The (10-10) surface of Mn3Pt (P63/mmc) was studied in DFT (r2SCAN), where its work function equals 4.26 eV.
Within DFT (r2SCAN), ScCu2 (I4/mmm) is found to have a volume of 14.8 Å³ per atom.
Within DFT-PBEsol, a (310)-oriented orthorhombic Zr2S surface (Pnnm) is found to have a surface energy of 1.65 J/m².
Within hybrid DFT (HSE06), Ba3In(BO3)3 (R-3) is found to have a calculated band gap of 5.46 eV.
Within DFT (r2SCAN), tetragonal MgPd4Au4 (I4/mmm) is found to have a net magnetic moment of 0.00 μB per atom.
tetragonal Ga2SiTe (I-42d) was studied in hybrid DFT (HSE06), where its calculated least direct gap equals 1.59 eV, its density equals 4.71 g/cm³ and its energy above competing phases equals 28 meV/atom.
orthorhombic Ni2O(PO4) (Pnma) was studied in DFT (r2SCAN) (remark: the magnetic order is undecided), where its largest atomic moment equals 1.70 μB, its magnetisation equals 0.14 T, its size of the spin polarisation at Fermi level equals 94 % and its lead of parallel spins over the best other order equals -2 meV per magnetic atom.
a (310)-oriented orthorhombic Li4SnSe4 surface (Pnma) was studied in r2SCAN+rVV10, where its surface energy equals 0.46 J/m².
Within PBEsol+DMFT at 600 K with a fixed double counting, Mn2Ga3 (P4/m) is found to have a magnetic ions' share of the states at the poorer edge of the gap by DMFT, taken as 0 if there is no gap or a wide band sets it of 0.00 % and a mean lasting moment of the Mn atoms by DMFT of 2.83 μB.
PuRhB4 (Cmmm) was studied in DFT (r2SCAN), where its shear modulus equals 162 GPa and its Young's modulus equals 390 GPa.
Within DFT (r2SCAN), orthorhombic BaCaZr2O6 (Imm2) is found to have a net magnetic moment of 0.00 μB per atom.
NaBaAs3O9·3H2O (P-1) was studied in r2SCAN0, where its net magnetic moment equals 0.00 μB per atom.
rhombohedral FeCrO3 (R3c) was studied in DFT (r2SCAN), where its formation energy equals -2.05 eV per atom.
When MoC (hexagonal) is measured, the linear thermal expansion coefficient is 5.76 10⁻⁶/K. Within r2SCAN, quasi-harmonic to first order, gamma-molybdenum monocarbide (P-6m2) is found to have a thermal expansion along c at 300 K by r2SCAN of 3.7 10⁻⁶/K.
cubic Sc3Ir4Zn (Im-3m) was studied in DFT (r2SCAN), where its volume equals 15.7 Å³ per atom.
Within hybrid DFT (HSE06), fersmite (calcium metaniobate) is found to have a calculated band gap of 5.47 eV.
Within DFT (r2SCAN), CeNi5 (P6/mmm) is found to have a shear modulus of 71 GPa and a Young's modulus of 187 GPa.
In the lab, SnSeS (alloy, P-3m1) shows a band gap of 1.59 eV (nanostructure, diffuse reflectance). Janus SnSeS (P3m1) was studied in hybrid DFT (HSE06), where its calculated least direct gap equals 2.19 eV and its calculated band gap with spin-orbit coupling equals 1.48 eV.
triclinic tetravanadium heptoxide (P-1) was studied in r2SCAN+U+rVV10, where its shear modulus equals 92 GPa and its Young's modulus equals 243 GPa.
As measured, YCu (Pm-3m) has a bulk modulus of 70.1 GPa (single crystal, from measured single-crystal elastic constants). orthorhombic YCu (Cmcm) was studied in DFT (r2SCAN), where its bulk modulus equals 70 GPa.
aktashite (Cu6Hg3As4S12) was studied in hybrid DFT (HSE06), where its Young's modulus equals 63.8 GPa, its shear modulus equals 24 GPa, its bulk modulus equals 57 GPa and its universal index of elastic anisotropy equals 0.77.
Sc2CoIn (P4/mmm) was studied in DFT (r2SCAN), where its formation energy equals -0.47 eV per atom.
Within DFT (r2SCAN), a (101)-oriented orthorhombic BaPd2In surface (Pnma) is found to have a surface energy of 0.60 J/m².
Within r2SCAN+rVV10, Cu3AsTe4 (I-42m) is found to have a formation energy of -0.04 eV per atom.